Calculated properties

CaCN₂ (calcium cyanamide) [P6₃/mmc, no. 194]
functional: PET-MAD-S 1.6 (machine-learned potential)
mean atomic volume: 14.6 Å³/atom
expt.: CaCN2 (R-3m): volume = 14.54 Å³/atom (diffraction)

C₄H₁₄I₂CoN₂O₆ [P2₁/c, no. 14]
functional: r2SCAN
mean atomic volume: 12.1 Å³/atom

YTiPt₆ [P4/mmm, no. 123]
functional: MACE-MPA-0 (machine-learned potential)
mean atomic volume: 16.5 Å³/atom

VTi₂Si₃C₆ [P3m1, no. 156], [112̄0] axis strained uniaxially by -2%
functional: MACE-MPA-0 (machine-learned potential)
mean atomic volume: 11.5 Å³/atom